Calculated properties

* Cu2InAlS4 (I-4), +2% biaxial strain in the (001) plane: PBE+D3(BJ) cell volume per atom 20.0 Å^3/atom
* MgAl (P4/mmm): rSCAN DOS near E<sub>F</sub> (about ±0.2 eV) 0.377 states/eV per atom, average Fermi velocity 12.14 10⁵ m/s
* CsCl-type YZn, (111) plane strained biaxially by -2%: LDA DOS near E<sub>F</sub> (about ±0.2 eV) 1.152 states/eV per atom, average Fermi velocity 2.770 10⁵ m/s, E<sub>strain</sub> 7.266 meV per atom, mean biaxial stress (tension positive) -3.076 GPa
* CrOCl, two-dimensional (2D) nanosheet, under an in-plane biaxial strain of +1.6%: RPBE+U electron affinity 5.33 eV
* Al<sub>3</sub>P<sub>2</sub>As (Imm2), uniaxial strain ε = +1% along [001]: AM05 E<sub>strain</sub> 0.531 meV per atom, σ<sub>uniaxial</sub> (tensile > 0) 0.812 GPa
* MgCd<sub>2</sub>SSe<sub>2</sub> (Imm2), -3.6% biaxial strain parallel to (001), zero out-of-plane strain: PET-OMAD-S (machine-learned potential) E<sub>strain</sub> 25.29 meV per atom, mean biaxial stress (tension positive) -4.659 GPa
* body-centered cubic Ta, P = 8 GPa: PET-MAD-S 1.6 (machine-learned potential) cell volume per atom 17.2 Å^3/atom; vs experiment: Ta (Im-3m) at ambient pressure: volume = 18.06 Å³/atom (diffraction)
* monoclinic HfO<sub>2</sub>, uniaxial strain ε = -1.5% along [100]: SevenNet-l3i5 (machine-learned potential) cell volume per atom 11.6 Å^3/atom; vs experiment: unstrained HfO2 (P21/c): volume = 11.53 Å³/atom (diffraction)